DFT (PBEsol) gives orthorhombic Ta3VO8 [Immm, #71] (under 20 GPa pressure) a length of lattice vector a of 5.745 angstrom, a b-axis lattice constant of 6.683 angstrom, a c-axis lattice parameter of 6.606 angstrom, a density of 9.453 g/cm^3, an average nearest-neighbor distance ⟨d_NN⟩ of 1.945 angstrom and an avg. NN distance at the V site (6 neighbors) of 1.946 angstrom.
rev-vdW-DF2 gives WMo3Te8 [Imm2] (remark: doubtful) an electron band mass of 0.47 mₑ.
SevenNet-l3i5 (machine-learned potential) predicts that tetragonal YNbO4 [I-4m2, #119] has a cell volume per atom of 15.3 Å^3/atom. Experiment gives YNbO4 (C2/c) a volume of 12.36 Å³/atom (diffraction).
DFT (PBEsol) gives rock-salt SnS [Fm-3m] a cell volume per atom of 23.5 Å^3/atom. Experimentally, SnS (Fm-3m) has a volume of 24.39 Å³/atom (diffraction).